First-principles data

We ran r2SCAN meta-GGA on La4CoNi16Ru3 (#174) and found that its ρ is 8.72 g/cm³, its energy relative to the most stable decomposition products is 51 meV per atom, its cohesive energy Ec is 4.90 eV per atom and its D(EF) is 0.88 per eV per atom.
When CaCu3O4 (#223) is calculated with r2SCAN meta-GGA, the ρ is 5.74 g/cm³, the energy relative to the most stable decomposition products is -13 meV per atom and the cohesive energy Ec is 4.54 eV per atom.
We ran r2SCAN+rVV10 on Zn11SiTe8Se4 (P1) and found that its ρ is 5.49 g/cm³, its energy relative to the most stable decomposition products is 85 meV per atom and its cohesive energy Ec is 2.77 eV per atom.
We ran r2SCAN+rVV10 on 2H-VS2 (P63/mmc) and found that its ρ is 3.59 g/cm³, its energy relative to the most stable decomposition products is 14 meV per atom and its cohesive energy Ec is 4.75 eV per atom.
When TmTcN2 (#62) is calculated with r2SCAN meta-GGA, the ρ is 10.82 g/cm³, the energy relative to the most stable decomposition products is -20 meV per atom and the D(EF) is 0.16 per eV per atom.
We ran r2SCAN+rVV10 on Li2H4TeO6 (#1) and found that its ρ is 3.75 g/cm³, its energy relative to the most stable decomposition products is 19 meV per atom and its cohesive energy Ec is 3.89 eV per atom.
When Co5Si (#123) is calculated with r2SCAN meta-GGA, the ρ is 8.34 g/cm³, the energy relative to the most stable decomposition products is 77 meV per atom, the cohesive energy Ec is 4.80 eV per atom and the D(EF) is 0.67 per eV per atom.
When CsSr6N12 (#139) is calculated with r2SCAN+rVV10, the ρ is 4.17 g/cm³, the energy relative to the most stable decomposition products is 38 meV per atom, the cohesive energy Ec is 4.34 eV per atom and the D(EF) is 0.20 per eV per atom.
We ran r2SCAN meta-GGA on TmHfN2 (#194) and found that its ρ is 12.50 g/cm³, its energy relative to the most stable decomposition products is 87 meV per atom and its D(EF) is 0.35 per eV per atom.
We ran r2SCAN+rVV10 on AlP (aluminum monophosphide) (#136) and found that its ρ is 2.25 g/cm³, its energy relative to the most stable decomposition products is 77 meV per atom and its cohesive energy Ec is 4.30 eV per atom. In experiments on AlP (F-43m), the cohesive energy is 4.31 eV per atom (with the zero-point energy taken out). In experiments on AlP (cubic, F-43m), the density is 2.4 g/cm³ (300 K).
When Ti7C5As4 (R-3m) is calculated with r2SCAN meta-GGA, the ρ is 5.07 g/cm³, the cohesive energy Ec is 5.97 eV per atom and the D(EF) is 0.184 per eV per atom.
When Cs9K3Fe2W4O24 (P-3m1) is calculated with r2SCAN+U, the ρ is 4.70 g/cm³ and the energy relative to the most stable decomposition products is 23 meV per atom.
We ran r2SCAN+rVV10 on Li2MgAl4Te8 (#81) and found that its ρ is 4.16 g/cm³, its energy relative to the most stable decomposition products is 28 meV per atom and its cohesive energy Ec is 3.40 eV per atom.
When Tb5Ag2Sb (#69) is calculated with r2SCAN+rVV10, the ρ is 8.92 g/cm³, the energy relative to the most stable decomposition products is 73 meV per atom and the D(EF) is 0.86 per eV per atom.
When Ra21Hg14Sb4 (Fmmm) is calculated with r2SCAN+rVV10, the ρ is 8.29 g/cm³, the energy relative to the most stable decomposition products is 56 meV per atom, the cohesive energy Ec is 2.08 eV per atom and the D(EF) is 0.67 per eV per atom.
We ran r2SCAN+rVV10 on Li4Rh4Pd4Pt4Ge3Si3 (#12) and found that its ρ is 10.90 g/cm³, its energy relative to the most stable decomposition products is 45 meV per atom, its cohesive energy Ec is 5.15 eV per atom and its D(EF) is 0.26 per eV per atom.
We ran r2SCAN+rVV10 on CoNi23Ga12Sb12 (#12) and found that its ρ is 8.40 g/cm³, its energy relative to the most stable decomposition products is 52 meV per atom, its cohesive energy Ec is 4.20 eV per atom and its D(EF) is 0.55 per eV per atom.
When CsNb16V9Cr12Si6Sb2 (#187) is calculated with r2SCAN meta-GGA, the ρ is 6.97 g/cm³, the energy relative to the most stable decomposition products is 112 meV per atom, the cohesive energy Ec is 5.04 eV per atom and the D(EF) is 0.52 per eV per atom.
We ran r2SCAN meta-GGA on TiMnGe (#62) and found that its ρ is 6.42 g/cm³, its cohesive energy Ec is 4.48 eV per atom and its D(EF) is 0.219 per eV per atom.
When LaY3Al4O12 (Pm) is calculated with r2SCAN meta-GGA, the ρ is 5.64 g/cm³, the energy relative to the most stable decomposition products is 19 meV per atom and the cohesive energy Ec is 6.85 eV per atom.
When MgHfWN4 (P4122) is calculated with r2SCAN meta-GGA, the ρ is 8.77 g/cm³, the energy relative to the most stable decomposition products is 101 meV per atom and the cohesive energy Ec is 6.17 eV per atom.
When CaHfZr2C2N2 (#160) is calculated with r2SCAN meta-GGA, the ρ is 7.21 g/cm³, the energy relative to the most stable decomposition products is 26 meV per atom, the cohesive energy Ec is 6.96 eV per atom and the D(EF) is 0.09 per eV per atom.
When PbSnSe2 (#99) is calculated with vdW-DF3-opt2, the ρ is 7.08 g/cm³ and the D(EF) is 0.013 per eV per atom.
When La4Bi2MgO4 (Cmce) is calculated with r2SCAN meta-GGA, the ρ is 7.52 g/cm³, the energy relative to the most stable decomposition products is 39 meV per atom and the cohesive energy Ec is 5.70 eV per atom.